Computed values

| crystal | space group | case | measured | method | remark | calculated minimum direct band gap [eV] |
|---|---|---|---|---|---|---|
| ordered InSe0.5S0.5 | R3m | sheet, 2 layers | - | HSE06@PBE | - | 1.906 |
| In4Te2SeS | Pm | sheet, 1 layer | - | HSE06@PBE | - | 2.149 |
| MgSnN2 | P3m1 | - | MgSnN2 (alloy, Fm-3m): band gap 2.3 eV | hybrid DFT (HSE06) | - | 0.728 |
| GaInAsSb(11-20) surface | P3m1 | 10.7 Å film | - | optB88-vdW | - | 0.694 |
| CsCNO(001) surface | Pnma | 11.2 Å film | - | HSE06@PBE | - | 5.697 |
| chalcopyrite-type ZnGeP2(110) surface | - | 3.8 Å film | bulk ZnGeP2 (I-42d): smallest direct gap 2.34 eV (300 K, reflectance spectra) | DFT (LDA) | - | 1.316 |
| PbTe | - | (010) film, about 8 Å thick, with S for the outermost Te | - | DFT (LDA) | - | 0.583 |
| ordered InTe0.5Se0.5 | Cm | sheet, 1 layer | - | HSE06@PBE | - | 2.128 |
| InGaSe2 | P63mc | - | - | PBE+D3 | - | 0.412 |
| chalcopyrite GaCuSe2(110) surface | - | 5.9 Å film | bulk GaCuSe2 (I-42d): band gap 1.68 eV (bulk) | DFT (r2SCAN) | - | 1.170 |
| Ga3As2Sb | Imm2 | - | - | DFT-PBEsol | doubtful: the gap is so narrow that the bands may be crossed or inverted | 0.051 |
| Ga2In2Se3Te | Pm | sheet, 1 layer | - | PBEsol+D3(BJ) | - | 1.254 |
| GeSi5(11-20) surface | P3m1 | 7.8 Å film, hydrogen-capped | - | DFT-PBE | - | 1.236 |
| Li2ClF | P4/mmm | - | - | DFT-PBE | - | 6.619 |
| MgCl2 | Pmma | sheet, 2 layers | bulk MgCl2 (R-3m): band gap 9.2 eV | hybrid DFT (HSE06) | - | 5.934 |
| In3PAsSb(010) surface | Cm | 6.5 Å film | - | DFT-PBEsol | - | 0.745 |